rev-vdW-DF2 run on bare m-WO3(001) surface, ordered monolayer of the phosphonic acid C2H7O3P (R-PO(OH)2 → RPO3H* + H*, R = ethyl, H* on a surface anion) (remark: this kind of calculation missed its lab check; at one density or more, protons moved, so the layer isn't quite the equation's product) finished: packing density with the lower energy per molecule (1.84 vs. 3.69) = 1.84 molecules/nm²
LAK with a full core hole on r2SCAN geometries run on a-InGaZnO (In:Ga:Zn = 1:3:6), O atom (of those within 4 Å) whose 1s level changes most at an O vacancy (charge +2) (remark: such values missed their lab check; a learned potential made the glass; some sites aren't minima in HSE06; some sites include a lasting rearrangement of the glass) finished: O K-edge NEXAFS centroid shift scatter (1σ, N = 17 sites) = 0.26 eV, 3-site average of the K-edge NEXAFS centroid shift for O bonded to 2 Ga and 1 Zn, with respect to the same atom in the defect-free cell = -0.19 eV, shift of the centroid of the O K-edge absorption (relative to the same atom without the defect, mean over the 3 sites where it's bonded to 1 In, 1 Ga and 1 Zn) = -0.01 eV, shift of the centroid of the O K-edge absorption (relative to the same atom without the defect, mean over the 4 sites where it's bonded to 1 In, 1 Ga and 2 Zn) = 0.05 eV
r2SCAN-D4//ωB97X-D3(BJ) run on gaseous SH(OiPr), name: hydrido(isopropoxo)sulfur (remark: not checked against measurements) finished: VIE = 9.10 eV, adiabatic electron affinity (EA_a) = 0.61 eV, first VDE of the corresponding monoanion = 2.39 eV
rev-vdW-DF2 run on the reaction TiHBr3* + H* → TiBr3* + H2* on Al-terminated γ-TiAl(110) (remark: this method missed its lab check; the saddle is only one stage's, and another may be higher; a lower path, on which other bonds change too, may exist; DFT didn't follow the whole path) finished: barrier height from the separately adsorbed reactants = 1.47 eV
HSE06-D3//r2SCAN+rVV10 run on AlMe3 adsorbed on bare monoclinic HfO2(-111), coverage 0.76 per nm², intact (remark: not checked against measurements) finished: E_ads (vs. ½ Al2Me6) = -1.97 eV
hybrid DFT (HSE06) run on HfSiO4 [I41/amd], Sn on Si's site (remark: this charge state isn't settled) finished: dNN(Sn–O) at q = +2 = 1.86 Å, off-center displacement of Sn (charge state +2) = 1.13 Å, dNN(Sn–O) at q = 0 = 1.87 Å, off-center displacement of Sn (charge state 0) = 0.00 Å, dNN(Sn–O) at q = -2 = 2.05 Å, off-center displacement of Sn (charge state -2) = 0.63 Å
PBEsol (partly with r2SCAN force constants) + T-matrix and Boltzmann transport run on 3C-SiC [F-43m], Pb on C's site, neutral, 1e20 defects/cm³ (remark: the same calculation in r2SCAN missed its lab check) finished: phonon thermal conductivity kph at 300 K for a Casimir length of 20 nm = 27.9 W/(m·K), phonon thermal conductivity kph at 300 K for a Casimir length of 100 nm = 58.9 W/(m·K), phonon thermal conductivity kph at 300 K for a Casimir length of 1000 nm = 90.4 W/(m·K)
RPBE run on B4 Ti3 [Immm, No. 71] finished: lattice constant a = 3.0571 Å, b = 3.2846 Å, cell parameter along the c axis = 13.8294 Å; vs expt.: a = 3.259, b = 13.73, c = 3.032 Å (powder X-ray diffraction, on the paper's own axes)
HSE06 on r2SCAN geometries run on glassy InGaZnO4, O atom (bonded to 2 Ga and 1 Zn; to 1 In, 2 Ga and 1 Zn without the defect; 3.00 Å from the defect) at interstitial H (charge +1; as a hydroxyl; nearest metals Ga at 2.5 Å, In at 2.6 Å, In at 2.7 Å, In at 2.9 Å and Ga at 2.9 Å) (remark: such values missed their lab check; a learned potential made the glass; includes a lasting rearrangement of the glass) finished: ¹⁷O quadrupole coupling C_Q (eQV_zz/h) = 4.75 MHz
r2SCAN-D4//PBE0-D3(BJ) run on gas-phase reaction Si3H8 + NH3 → SiH(SiH3)2(NH2) + H2 (remark: not checked against measurements; the barrier from the reactants' complex may be much higher) finished: ΔH‡ (298 K), one step, relative to separated reactants = 139.5 kJ mol⁻¹
HISS run on bixbyite In2O3 [Ia-3], vanadium (V, which isn't a vacancy) on In's site, on the In site with 6 O neighbours at a mean 2.19 Å, net spin 1 μB at charge +1 and 2 μB at charge 0 finished: mass-weighted displacement ΔQ between charge states +1 and 0 = 1.96 amu^½ Å, maximum ionic displacement between the +1 and 0 charge states = 0.23 Å
ωB97X-D3(BJ) run on gas-phase protonolysis TS for SiHCl3 + (CH3)2NNH2 → SiCl3NHN(CH3)2 + H2, singlet path finished: imaginary frequency magnitude = 1515 1/cm, Si···H separation in the additional bonding contact between the reactants = 1.83 Å, bond order (Mayer) of the additional Si···H bonding interaction between the reactants = 0.20, total Hirshfeld charge of the reactant 1 fragment = -0.19 e